Calculated properties

Sc2InB2 in Cmmm | DFT-r2SCAN | volume 14.6 Å³/atom
K3CeAc3O8 in R-3m | DFT-r2SCAN | volume 20.7 Å³/atom
Hf6NS in R-3 | DFT-r2SCAN | volume 19.0 Å³/atom
Bi5O7I in Ibca | r2SCAN+rVV10 | volume 19.1 Å³/atom; vs experimental value: volume 19.24 Å³/atom (diffraction)
Pr5GeSi2 in I4/mcm | DFT-r2SCAN | volume 27.6 Å³/atom
Ba3Au2In7 in R-3m | DFT-r2SCAN | volume 28.4 Å³/atom
Ti4PN2S in P-6m2 | DFT-r2SCAN | volume 12.1 Å³/atom
CaLa2PdO6 in P21/c | DFT-r2SCAN | volume 13.7 Å³/atom
TmIn in Pm-3m | DFT-r2SCAN | volume 25.2 Å³/atom; vs experimental value: volume 26.14 Å³/atom (diffraction)
Sc4CoSn in C2/c | DFT-r2SCAN | volume 21.9 Å³/atom
Ca6RhPd in C2/m | r2SCAN+rVV10 | volume 33.7 Å³/atom
CaNi3AlB in P6/mmm | DFT-r2SCAN | volume 12.9 Å³/atom
EuPtBr6 in C2/c | r2SCAN+rVV10 | volume 28.5 Å³/atom
MgNi4Sb in F-43m | DFT-r2SCAN | volume 13.1 Å³/atom
Sb2OS2 in Cmc21 | r2SCAN+rVV10 | volume 21.4 Å³/atom; vs experimental value: Sb2OS2 (P-1): volume 22.01 Å³/atom (diffraction)
PbCrTcO6 in P312 | DFT-r2SCAN | volume 13.1 Å³/atom
KYbPS4 in Pnma | r2SCAN+rVV10 | volume 24.0 Å³/atom
Na3MnCr2Te6 in C2/m | r2SCAN+rVV10 | volume 26.1 Å³/atom
Cs7NbIn3As5 in P-1 | r2SCAN+rVV10 | volume 38.7 Å³/atom; vs experimental value: volume 38.95 Å³/atom (diffraction)
HfIr2Zn in P4/mmm | DFT-r2SCAN | volume 15.4 Å³/atom
C10H22O4SeSn2 in P-1 | r2SCAN+rVV10 | volume 9.8 Å³/atom
Y3Mn3S8 in R-3m | DFT-r2SCAN | volume 23.1 Å³/atom
C36 TaCo2 in P63/mmc | DFT-r2SCAN | volume 12.9 Å³/atom; vs experimental value: TaCo2 (Fd-3m): volume 12.59 Å³/atom (diffraction)
Ba2AuTe2F2 in P-4m2 | r2SCAN+rVV10 | volume 26.1 Å³/atom
LiBaMnS3 in P21/m | DFT-r2SCAN | volume 21.7 Å³/atom
Mo3N2Cl11 in Pca21 | r2SCAN+U+rVV10 | volume 26.0 Å³/atom; vs experimental value: volume 26.15 Å³/atom (diffraction)
CaCuMgF6 in C2/c | r2SCAN+U | volume 12.7 Å³/atom
VFe3Co in P21/m | DFT-r2SCAN | volume 11.9 Å³/atom
Mg4Pd2In3 in C2/m | DFT-r2SCAN | volume 20.1 Å³/atom
MnCo3Ga2 in P-3m1 | DFT-r2SCAN | volume 11.6 Å³/atom
Ti2Rh3Zn in P-3m1 | DFT-r2SCAN | volume 14.2 Å³/atom
Sr3Al2Sn3 in Cmcm | DFT-r2SCAN | volume 29.7 Å³/atom